First-principles data

r²SCAN run on NbCo2Te6 (C2/m) finished: volume per atom = 26.2 Å³/atom
r²SCAN run on ZrPtAg2O5 (Pnma) finished: volume per atom = 13.6 Å³/atom
r²SCAN run on Co2FeNb2Sb3 (R3m) finished: volume per atom = 19.5 Å³/atom
r2SCAN+rVV10 run on Al5BiP4 (R-3m) finished: volume per atom = 22.6 Å³/atom
r²SCAN run on GaIn2AuO5 (P-6m2) finished: volume per atom = 12.9 Å³/atom
r²SCAN run on Al3MnTi4 (P4/mmm) finished: volume per atom = 16.2 Å³/atom
r2SCAN+rVV10 run on ZnAl2SnO6 (Cm) finished: volume per atom = 10.2 Å³/atom
r2SCAN+rVV10 run on Au3SbSe4 (C2/c) finished: volume per atom = 24.7 Å³/atom
r2SCAN+rVV10 run on thallium bismuth selenide (Fd-3m) finished: volume per atom = 29.2 Å³/atom
r²SCAN run on sodium niobate (C2/c) finished: volume per atom = 14.2 Å³/atom [expt.: NaNbO3 (Pbcm): volume 11.89 Å³/atom (diffraction)]
r²SCAN run on Sc3MgGeN5 (Cm) finished: volume per atom = 10.7 Å³/atom
HSE run on Tc2LaNaO6 (Pmc21) finished: volume per atom = 11.9 Å³/atom